DFT results

A substitutional manganese impurity at the boron site in GaBNP (space group Pmn21, #31) (on 1 of 8 sublattice sites) was studied in r2SCAN (remark: doubtful: two programs disagree under PBEsol), where its maximum spin magnetic moment on a single atom equals 3.501 μ_B.
A substitutional nitrogen impurity at the oxygen site in zinc oxide (with 5.56% nitrogen) was studied in PBE+D3, where its maximum spin magnetic moment on a single atom equals 0.128 μ_B.
When CuCrS2 (R3m) is measured, the ordered moment is 2.37 μB (for Cr, by neutron diffraction). copper chromium disulfide (space group R3m, #160) was studied in PBEsol, where its maximum spin magnetic moment on a single atom equals 2.815 μ_B.
Within r2SCAN+rVV10, a substitutional gallium impurity at the silicon site in orthorhombic zinc silicon nitride (with 25% gallium) is found to have a maximum spin magnetic moment on a single atom of 0.154 μ_B.
Measurements on Co3O4 (Fd-3m) find an ordered moment of 3.02 μB (normal spinel, for Co). Within PBEsol, spinel cobalt(II,III) oxide (remark: not the ground state) is found to have a maximum spin magnetic moment on a single atom of 2.278 μ_B.
When MnBi2Te4 (R-3m) is measured, the ordered moment is 4.04 μB (for Mn, 10 K, neutron powder diffraction). Within SCAN, MnBi2Te4 (space group R-3m) is found to have a maximum spin magnetic moment on a single atom of 4.333 μ_B.
When Cr2S3 (R-3) is measured, the ordered moment is 1.72 μB (β, for Cr, 4.2 K, Cr I site). chromium(III) sulfide (space group R-3, #148) was studied in LDA, where its maximum spin magnetic moment on a single atom equals 2.044 μ_B.
Within PBEsol, a substitutional sulfur impurity at the bromine site (site 2 of 2) in Ba4GeBr4 (space group P-43m, #215) (with 25% sulfur) (remark: doubtful) is found to have a maximum spin magnetic moment on a single atom of 0.427 μ_B.
A (010)-oriented film of NiCu2 (around 11 angstroms thick, outermost copper swapped out for iron) was studied in PBEsol (remark: doubtful), where its maximum spin magnetic moment on a single atom equals 2.813 μ_B.
KCoO2 (space group I-4) was studied in PBE, where its maximum spin magnetic moment on a single atom equals 2.174 μ_B.
Within r2SCAN, ordered Cs0.5Rb0.5NiCl3 (space group P-6m2, #187) is found to have a maximum spin magnetic moment on a single atom of 1.599 μ_B.
CoNiAl2 (space group P4/mmm, #123) was studied in PBEsol (remark: doubtful), where its maximum spin magnetic moment on a single atom equals 0.425 μ_B.
A neutral vacancy on the tungsten sublattice in ordered W0.5Mo0.5SSe (space group P-6m2, #187) (supercell of 24 atoms) was studied in TPSS, where its maximum spin magnetic moment on a single atom equals 0.000 μ_B.
A substitutional silver impurity at the magnesium site (site 1 of 4) in ordered Mg2Ge0.5Si0.5O4 (space group Ima2, #46) (on 1 of 8 sublattice sites) was studied in LDA, where its maximum spin magnetic moment on a single atom equals 0.399 μ_B.
Within r2SCAN, the (001) pseudobrookite-type trititanium pentoxide surface (film thickness 5.0 Å) is found to have a maximum spin magnetic moment on a single atom of 0.000 μ_B.
the (100) MgFeF4 surface (space group Cmmm, #65) (film thickness 10.0 Å) was studied in PBEsol, where its maximum spin magnetic moment on a single atom equals 3.446 μ_B.
Within LDA, a neutral H interstitial in Ba4ICl7 (space group Pm) (24-atom cell) (remark: doubtful: differences from other cells or methods may come from unequal k-meshes, smearings or other settings) is found to have a maximum spin magnetic moment on a single atom of 0.559 μ_B.
Within r2SCAN+rVV10, the (010) CoNiF4 surface (space group Cmmm, #65) (film thickness 13.3 Å) is found to have a maximum spin magnetic moment on a single atom of 2.791 μ_B.
the (100) TiBrCl surface (space group P4/nmm, #129) (film thickness 11.5 Å) was studied in PBEsol, where its maximum spin magnetic moment on a single atom equals 1.674 μ_B.
In experiments on Mn2V2O7 (alpha, triclinic, P-1), the ordered moment is 5.19 μB (single crystal, for Mn, 4 K, single-crystal neutron diffraction refinement). β-Mn2V2O7 (space group C2/m) was studied in LDA (remark: not the ground state), where its maximum spin magnetic moment on a single atom equals 4.152 μ_B.
When CrCl3 (R-3) is measured, the ordered moment is 2.86 μB (single crystal, for Cr, 5.5 K, single-crystal neutron diffraction). Within rVV10, rhombohedral chromium(III) chloride is found to have a maximum spin magnetic moment on a single atom of 2.637 μ_B.
A substitutional cadmium impurity at the iron site in LiNbO3-type InFeO3 (with 25% cadmium) was studied in r2SCAN (remark: not the ground state), where its maximum spin magnetic moment on a single atom equals 4.102 μ_B.
Within HSEsol, the (10-10) CrPtTe2 surface (space group P-3m1, #164) (film thickness 10.9 Å) (remark: doubtful: the cells may differ in a second way, such as a distortion that only some of them made, so their differences needn't come from the stated change) is found to have a maximum spin magnetic moment on a single atom of 3.961 μ_B.
Within PBE, a neutral vacancy on the titanium sublattice in strontium titanate (space group Amm2, #38) (supercell of 30 atoms) is found to have a maximum spin magnetic moment on a single atom of 0.549 μ_B.
A neutral sulfur-on-lead antisite in galena (lead sulfide) (space group Fm-3m, #225) (supercell of 32 atoms) was studied in BLYP, where its maximum spin magnetic moment on a single atom equals 0.537 μ_B.
CsTlAgTiF6 (space group F-43m, #216) was studied in RPBE, where its maximum spin magnetic moment on a single atom equals 0.803 μ_B.
HfTiV2O8 (space group Immm) was studied in r2SCAN, where its maximum spin magnetic moment on a single atom equals 1.029 μ_B.
Within PBE+U, MnCoFe4O8 (space group F-43m, #216) is found to have a maximum spin magnetic moment on a single atom of 4.521 μ_B.
Within LDA, a neutral vacancy on the lead sublattice in ordered Sn0.5Si1.5Ge3Pb (space group P31m, #157) (supercell of 36 atoms) is found to have a maximum spin magnetic moment on a single atom of 0.000 μ_B.
Within PBE, a neutral titanium self-interstitial in ordered Zr0.25Ti0.75O2 (space group C222, #21) (supercell of 36 atoms) is found to have a maximum spin magnetic moment on a single atom of 0.337 μ_B.
Within HSE06, HfZrCrN3 (space group P3m1, #156) is found to have a maximum spin magnetic moment on a single atom of 2.228 μ_B.
the (100) SrCoNiAs2 surface (space group I-4m2, #119) (film thickness 6.0 Å) was studied in PBE (remark: doubtful), where its maximum spin magnetic moment on a single atom equals 0.000 μ_B.